Simulation summary

Task: estimate the DFT-r2SCAN result for ScAl3CO4 (space group R3m, no. 160).
Answer: average volume per atom 10.8 Å³ per atom

Q: What does DFT-r2SCAN give for YNiAl2 (space group Cmcm)?
A: The rigidity modulus is 64.2 GPa and the E is 158 GPa.

Task: estimate the DFT-PBE result for Cs5Ag2F8 (space group Immm, no. 71).
Answer: average volume per atom 28.7 Å³ per atom

In the lab, GeSe (Pnma) shows a formation enthalpy of -0.26066 eV/atom (298.15 K).
Task: estimate the DFT-r2SCAN result for cubic germanium(II) selenide.
Answer: E_f -0.14 eV per atom

Q: What does r2SCAN+rVV10 give for Fe2Cl7 (space group P-31m, no. 162)?
A: The magnetic moment per atom is 1.00 μB/atom.

Task: estimate the DFT-r2SCAN result for TiAl2 (space group P6/mmm, no. 191).
Answer: E_f -0.34 eV per atom

Task: estimate the r2SCAN+U result for BaCr2O4 (space group P21/m).
Answer: calculated smallest direct gap 2.92 eV

Task: estimate the r2SCAN+U result for MgCrO3 (space group P-1).
Answer: calculated band gap Eg 0.69 eV

Task: estimate the r2SCAN+D3 result for Ca(ClO4)2·4H2O (space group P-1, no. 2).
Answer: average volume per atom 10.3 Å³ per atom

Experiment gives ZrCl3 (phase not stated) a formation enthalpy of -719.6 kJ/mol.
Q: What does r2SCAN+D4 give for ZrCl3 (space group Cmcm)?
A: The E_f is -1.99 eV per atom.

Q: What does DFT-HSE06 give for Rb4SnSeCl4 (space group P21/m, no. 11)?
A: The calculated band gap Eg is 2.44 eV.

Task: estimate the r2SCAN+U result for ScCrV2O6 (space group P1).
Answer: ρ_calc 4.69 g/cm3 and energy relative to the most stable decomposition products 34 meV per atom

Q: What does HISS give for CsKNiAs2 (space group Cmcm, no. 63)?
A: The HISS-predicted energy gap is 1.95 eV and the calculated Eg^dir − Eg (HISS) is 0.33 eV.

Q: What does HSEsol give for Tl2Cu2SnS4 (space group C222, no. 21)?
A: The calculated smallest direct gap is 1.57 eV, the ρ_calc is 6.35 g/cm3 and the energy relative to the most stable decomposition products is 99 meV per atom.

Task: estimate the r2SCAN+D4 result for antimony(V) chloride (SbCl5) (space group C2/m, no. 12).
Answer: E_f -0.88 eV per atom

Q: What does DFT-r2SCAN give for MgTiB (space group P63/mmc) (no spin)?
A: The ρ_calc is 3.17 g/cm3, the cohesive energy is 4.72 eV per atom and the electronic DOS g(EF) is 0.37 per eV per atom.

Task: estimate the r2SCAN+rVV10 result for Rb2Cr3Mo3S6 (space group P-6, no. 174).
Answer: E_f -0.87 eV per atom

Task: estimate the DFT-r2SCAN result for CaIr4Ga4 (space group I4/mmm).
Answer: E_f -0.57 eV per atom

In the lab, Pb2MoO5 (C2/m) shows a density of 7.1 g/cm³ (single crystal).
Task: estimate the r2SCAN+U result for lead oxymolybdate (Pb2MoO5) (space group C2/m, no. 12).
Answer: ρ_calc 7.01 g/cm3 and energy relative to the most stable decomposition products -2 meV per atom

Q: What does DFT-r2SCAN give for Rb2TlAsI6 (space group Fm-3m, no. 225)?
A: The ρ_calc is 4.41 g/cm3 and the cohesive energy is 2.29 eV per atom.

In experiments on PdSn2 (I41/acd), the volume is 21.37 Å³/atom (diffraction).
Task: estimate the DFT-r2SCAN result for PdSn2 (space group Cmce, no. 64).
Answer: average volume per atom 21.8 Å³ per atom

Task: estimate the r2SCAN+rVV10 result for CsSnBi (space group Imm2, no. 44).
Answer: ρ_calc 5.13 g/cm3, energy relative to the most stable decomposition products 120 meV per atom and cohesive energy 2.52 eV per atom

Task: estimate the DFT-r2SCAN result for LiRhTiO4 (space group Pm, no. 6).
Answer: calculated band gap Eg 1.00 eV

Task: estimate the DFT-r2SCAN result for SrLa2Nb2O9 (space group R32, no. 155).
Answer: E_f -3.32 eV per atom

Task: estimate the DFT-r2SCAN result for CdAlBO4 (space group I-4, no. 82).
Answer: ρ_calc 4.49 g/cm3, energy relative to the most stable decomposition products 15 meV per atom and cohesive energy 5.66 eV per atom

Task: estimate the DFT-PBE result for CrTi2O6 (space group P42/mnm, no. 136).
Answer: ρ_calc 4.36 g/cm3, energy relative to the most stable decomposition products 73 meV per atom, cohesive energy 6.31 eV per atom and electronic DOS g(EF) 0.32 per eV per atom

Q: What does DFT-r2SCAN give for TiTaN2 (space group I41/amd, no. 141)?
A: The rigidity modulus is 173.6 GPa and the E is 442 GPa.

Task: estimate the DFT-r2SCAN result for Tl3Mn3O3(BO3)2 (space group P321).
Answer: magnetic moment per atom 0.24 μB/atom

Task: estimate the r2SCAN+rVV10 result for Na2CuNiCl6 (space group P21/c, no. 14).
Answer: average volume per atom 19.6 Å³ per atom

Task: estimate the DFT-r2SCAN result for tri-alpha-PbO2-type zinc tantalate.
Answer: ρ_calc 8.53 g/cm3, energy relative to the most stable decomposition products -17 meV per atom and cohesive energy 6.62 eV per atom

In experiments on PdCl2 (phase not stated), the cohesive energy is 2.83 eV per atom (heats of formation). In experiments on PdCl2 (rhombic, Pnnm), the density is 4 g/cm³.
Task: estimate the DFT-PBE result for palladous chloride (PdCl2) (space group R3m, no. 160).
Answer: ρ_calc 2.80 g/cm3, energy relative to the most stable decomposition products 20 meV per atom and cohesive energy 2.71 eV per atom

Experimentally, LaCo2As2 (I4/mmm) has a volume of 17.21 Å³/atom (298 K, diffraction).
Q: What does DFT-r2SCAN give for LaCo2As2 (space group I4/mmm, no. 139) (spin-unpolarized)?
A: The average volume per atom is 17.4 Å³ per atom.